LaSc2Ga2 (No. 139) | LDA | density of states N(E) averaged over approximately EF ± 0.2 eV 0.934 states/eV per atom
Ni3CuAl6 (No. 156), gallium at the aluminum position (site 1 of 6), 16.7% Ga doping | GGA-PBEsol | density of states N(E) averaged over approximately EF ± 0.4 eV 0.228 states/eV per atom
HfPtS4 (No. 164), neutral sulfur-on-platinum antisite, simulation box of 24 atoms | HSE06+D3(BJ) (remark: doubtful) | theoretical maximum gap around the Fermi energy 0.559 eV
TiCrC (11-20) surface (No. 160), slab thickness = 8.9 Å | MACE-MPA-0 (machine-learned potential) | γ_surf 2.61 J/m2
CaRuCoSi2 (I-4m2) | GGA-PBEsol (remark: without LO-TO splitting) | highest optical phonon frequency at Γ 437 1/cm
ordered Ta0.8Nb0.2W (No. 65) | r²SCAN | atomic volume 16.8 Å3/atom
Sb2AsS2 (No. 12), ruthenium at the sulfur position (3-fold site), substitution level 1/12 | r2SCAN+rVV10 | substitution energy E_sub 2.80 eV
Ni3Bi2Te2 (110) surface (No. 12), slab thickness = 11.3 Å | r2SCAN+rVV10 | density of states N(E) averaged over approximately EF ± 0.2 eV 0.504 states/eV per atom
Co5Ni (10-10) surface (No. 189), slab thickness = 7.4 Å | BEEF-vdW | magnetic moment per atom 1.56 Bohr magnetons per atom
SbTeCl (No. 156), neutral tellurium self-interstitial, 27 atoms per supercell, pure elements as reference | LDA (remark: doubtful: it includes the strain energy of another functional's geometry) | defect formation energy 1.51 eV
SnSi11 (P31m), neutral Si vacancy (site 2 of 5), 36-atom cell | LDA (remark: doubtful) | total magnetic moment per cell 0.005 μ_B
ordered Mg0.4Zn0.6S0.8Se0.2 (No. 8), neutral sulfur-site vacancy (site 2 of 4), 30 atoms per supercell, pure elements as reference | GGA-PBEsol (remark: doubtful: it relaxed to a cell whose proportions differ from the given one's by over 8%) | defect formation energy 3.76 eV
Ca2RhN2 (001) surface (No. 139), slab thickness = 6.1 Å | HSEsol | theoretical band gap 0.00 eV
Ti2FePtSb2 (110) surface (No. 122), slab thickness = 8.5 Å | HISS | VBM depth below vacuum 4.81 eV
Sc3CoCu2 (No. 65) | GGA-PBEsol | density of states N(E) averaged over approximately EF ± 0.2 eV 0.689 states/eV per atom | spin polarization near EF 1.75 % | maximum spin magnetic moment on a single atom 0.279 μ_B
6R-tantalum diselenide, phosphorus at the selenium position (site 4 of 4), 25% P doping | r2SCAN+D3(BJ) | density of states N(E) averaged over approximately EF ± 0.4 eV 0.387 states/eV per atom
Ca2Pt3Zn (No. 166), neutral hydrogen interstitial defect, simulation box of 24 atoms | r²SCAN | density of states N(E) averaged over approximately EF ± 0.4 eV 0.323 states/eV per atom
HfZr5AlAs2 (No. 38) | r²SCAN | polycrystalline shear wave velocity 3.025 km s⁻¹ | Debye temperature from elastic constants 367.9 K
HfRh6Si4 (No. 187), ruthenium at the rhodium position (5-fold site), substitution level 1/18 | r2SCAN+rVV10 | substitution energy E_sub 0.58 eV
clinoenstatite-type magnesium metagermanate | RS-DDH | theoretical maximum gap around the Fermi energy 5.967 eV | theoretical E_LUMO − E_HOMO 5.967 eV; vs experimental value: MgGeO3 (Pbca): optical gap 5.68 eV (polycrystal, 295 K, diffuse reflectance)
Au6Ag2Ge (No. 65), neutral gold-on-silver antisite, simulation box of 27 atoms | TM (remark: doubtful: the cells may differ in a second way, such as a distortion that only some of them made, so their differences needn't come from the stated change) | density of states N(E) averaged over approximately EF ± 0.4 eV 0.302 states/eV per atom
Cu3Al (P3m1), Ga substituting for Al (site 1 of 2), 25% Ga | HSE12s (remark: doubtful: the k-mesh, or the interpolation on it, may be too coarse) | density of states N(E) averaged over approximately EF ± 0.4 eV 0.256 states/eV per atom
RaAs2O6 (10-11) surface (No. 162), slab thickness = 10.4 Å | HISS | electron affinity (EA) 2.67 eV
ordered W0.75Mo0.25Si2 (No. 65) | r²SCAN | unit-cell edge length a 6.426 Å | unit-cell parameter b 15.61 Å | c-axis length 3.211 Å
Pt3In (C2/m), neutral Pt vacancy (site 3 of 3), 32-atom cell | r²SCAN | average outward relaxation of the first-neighbor shell around the defect -0.041 Å | maximum atomic displacement in the host lattice 0.106 Å
Ni4CuRhAl8 (Cmmm) | r²SCAN | density ρ 5.405 g/cm3 | average nearest-neighbor distance ⟨dNN⟩ 2.533 Å | unit-cell edge length a 3.912 Å | unit-cell parameter b 24.78 Å | c-axis length 3.911 Å | mean nearest-neighbour (NN) distance of copper for a coordination number of 14 2.675 Å
Ga4NP2As (No. 115), neutral arsenic-site vacancy, simulation box of 32 atoms | r²SCAN | average outward relaxation of the first-neighbor shell around the defect -0.164 Å | maximum atomic displacement in the host lattice 0.177 Å
AuSn5P4 (001) surface (No. 139), slab thickness = 13.8 Å | rev-vdW-DF2 (remark: doubtful: it includes the strain energy of another functional's geometry) | γ_surf 0.54 J/m2
wurtzite CdO (P63mc) | PBEsol+D3 | atomic volume 16.1 Å3/atom; vs experimental value: CdO (Fm-3m): volume 12.95 Å³/atom (diffraction)
Cs2NaTiF6 (Fm-3m), (110) surface, 9.3 Å film | LDA | VBM depth below vacuum 2.19 eV
TiV14W12 (No. 139) | r²SCAN | density of states N(E) averaged over approximately EF ± 0.4 eV 1.040 states/eV per atom
ordered YSc0.5Ga0.5N2 (010) surface (No. 12), slab thickness = 8.1 Å | r²SCAN | average nearest-neighbor distance ⟨dNN⟩ 2.072 Å | z_max − z_min of the slab's atomic positions 7.280 Å | minimum interatomic distance 1.775 Å